{"compound": "tetragonal ordered PbZr0.5Hf0.5O3", "space_group": "P4/mmm", "method": "DFT-PBE", "B0 [GPa]": 160}
{"compound": "cubic SnP", "method": "PET-OMAD-S (machine-learned potential)", "B0 [GPa]": 78}
{"compound": "rhombohedral ordered Hg0.2Zn0.8S0.8Se0.2", "space_group": "R3m", "method": "Stillinger-Weber (force field)", "B0 [GPa]": 82}
{"compound": "orthorhombic ordered Ta0.5Nb0.5P", "space_group": "Imm2", "method": "DFT-PBE", "B0 [GPa]": 197}
{"compound": "cubic HfAg3", "space_group": "Pm-3m", "method": "r2SCAN+rVV10", "B0 [GPa]": 122}
{"compound": "cubic TcO3", "space_group": "Pm-3m", "method": "PET-MAD-S 1.6 (machine-learned potential)", "B0 [GPa]": 227}
{"compound": "hexagonal Ni6Ge2Si", "space_group": "P-6", "method": "PET-OMat-S (machine-learned potential)", "B0 [GPa]": 175}
{"compound": "WMoTe4", "space_group": "P-6m2", "method": "rev-vdW-DF2", "B0 [GPa]": 40}
{"compound": "Au", "method": "WC", "B0 [GPa]": 174, "experiment": "bulk modulus 166 GPa (fcc)"}
{"compound": "tetragonal Ta2SiC", "space_group": "P4/mmm", "method": "DFT (r2SCAN)", "B0 [GPa]": 223}
{"compound": "trigonal TaZr2C2N", "space_group": "P3m1", "method": "PET-OMAD-S (machine-learned potential)", "B0 [GPa]": 244}
{"compound": "monoclinic In3Ag5O4", "space_group": "C2/m", "method": "MACE-MPA-0 (machine-learned potential)", "B0 [GPa]": 37}
{"compound": "hexagonal GaP", "space_group": "P6_3/mmc", "method": "optB88-vdW", "B0 [GPa]": 39, "experiment": "GaP (cubic, F-43m): bulk modulus 89 GPa"}
{"compound": "B1 ZrN", "method": "DFT-PBEsol", "B0 [GPa]": 270, "experiment": "bulk modulus 248 GPa"}
{"compound": "hexagonal ordered MoAs0.5P0.5", "space_group": "P-6m2", "method": "MACE-MPA-0 (machine-learned potential)", "B0 [GPa]": 216}
{"compound": "purple plague (AuAl2)", "space_group": "Fm-3m", "method": "PET-OMat-S (machine-learned potential)", "B0 [GPa]": 79}